Formula & Space group & Case & Method & Remark & Result & experiment \\
\hline
Ga$_{2}$PAs & No. 156 & - & DFT-PBE & - & calculated maximum gap around the Fermi energy 0.938 eV; calculated occupied-unoccupied gap 0.938 eV & Ga2PAs (alloy, F-43m): band gap 2.0 eV (300 K) \\
rutile HfO$_{2}$ & - & - & DFT-PBEsol & - & mean high-frequency relative permittivity 4.724; long-wavelength index of refraction (isotropic average) 2.173; optical anisotropy Δn (n$_{e}$ − n$_{o}$) 0.134 & HfO2 (phase not stated): electronic permittivity 4 (from refractive index squared), refractive index 1.95 (infrared) \\
CoNi$_{4}$Al$_{5}$ & No. 65 & - & DFT-PBEsol & - & unit-cell edge length a 4.036 Å; b lattice parameter 20.19 Å; unit-cell parameter c 2.857 Å; mass density 6.114 g cm⁻³; average nearest-neighbor distance 2.465 Å; average bond length from Al to its 8 closest atoms 2.473 Å & - \\
Ni2B & I4/mcm & (100) surface, 4.9 Å film & DFT (LDA) & - & DOS within ~0.2 eV of E$_{F}$ 0.583 states/eV per atom & - \\
Nb & - & (110) film, about 12 Å thick & DFT-PBE & - & unit-cell edge length a 3.305 Å; b lattice parameter 4.674 Å; average nearest-neighbor distance 2.792 Å; vertical distance between the top and bottom atoms 9.134 Å & - \\
Mo$_{4}$S$_{3}$Se$_{2}$Te$_{3}$ & No. 6 & - & rev-vdW-DF2 & - & heat of formation -0.62 eV/atom & - \\
AuCuSn$_{2}$ & No. 164 & (10$\bar{1}$0) surface, 7.5 Å film & SevenNet-0 (machine-learned potential) & - & γ$_{surf}$ 0.39 J/m² & - \\
B2 PtAl & Pm-3m & neutral Pt vacancy, 32-atom cell, Pt-rich & PET-OMAD-S (machine-learned potential) & - & formation energy 1.23 eV & - \\
Ce$_{2}$BiO$_{2}$ & No. 139 & (101) surface, 3.8 Å film & DFT-PBEsol & - & work function 2.41 eV & - \\
SnGeS$_{2}$Se$_{2}$ & No. 12 & - & PBEsol+D3(BJ) & doubtful: the gap is so narrow that the bands may be crossed or inverted & calculated band gap 0.10 eV & - \\
PtPdSi$_{2}$ & No. 31 & - & DFT-PBE & doubtful: it includes the strain energy of another functional's geometry & heat of formation -0.58 eV/atom & - \\
ZrO2 & P42/nmc & (100) surface, 7.2 Å film & DFT-PBEsol & - & valence band maximum below the vacuum level 5.91 eV & - \\